DFT (r2SCAN) gives brunogeierite (Fe2GeO4) a volume of 10.5 Å³ per atom. In the lab, Fe2GeO4 (Fd-3m) shows a volume of 10.63 Å³/atom (diffraction).
r2SCAN+rVV10 gives orthorhombic TlPb2LuS4 (space group #65) a magnetic moment of 0.00 μB per atom.
DFT-PBE predicts that trigonal Ti3NbAl2 (space group #164) has a magnetic moment of 0.00 μB per atom.
DFT (r2SCAN) gives tetragonal Cr2SiO5 (space group #141) a density of 4.08 g/cm³, an energy above competing phases of 7 meV/atom and a cohesive energy of 5.88 eV/atom.